{"compound": "face-centered cubic gold", "system": "at 4 GPa", "method": "EAM (force field)", "cell volume per atom [A^3/atom]": 17.5, "lab value": "Au (Fm-3m) at ambient pressure: volume 16.96 Å³/atom (diffraction)"}
{"compound": "Ge5Si7", "space_group": "Cm, No. 8", "method": "PET-MAD-S 1.6 (machine-learned potential)", "cell volume per atom [A^3/atom]": 21.2}
{"compound": "rock-salt YSe", "space_group": "Fm-3m", "system": "+2.4% biaxial strain in the (001) plane, other dimensions held", "method": "MACE-MPA-0 (machine-learned potential)", "strain-induced change in total energy [meV atom⁻¹]": 16.27, "⟨σ_∥⟩ (tension positive) [GPa]": 4.172}
{"compound": "Sn2Si3", "space_group": "Imm2", "method": "DFT (LDA)", "remark": "doubtful", "N(E) within ~0.2 eV of E_F [states/eV per atom]": 0.067}